First-principles data

Compound  Space group  Case  Method  Remark  Theoretical band gap [eV]  measured
orthorhombic HgSn₃Te₃Se  Amm2, no. 38  -  WC  -  0.0  -
orthorhombic V-W-Rh-Pt compound VWRhPt  Pmmm, no. 47  shear strain of +4.5% between the [100] and [001] directions  HSEsol  -  0.0  -
CuSiO3  Pmma  -  LC-ωPBE  not the ground state  9.0  CuSiO3 (dehydrated dioptase, R-3): band gap = 3.52 eV (powder, 300 K, UV-VIS reflectance)
monoclinic Ag₃NbS₂Te₂  C2, no. 5  -  GGA-PBEsol  -  0.3  -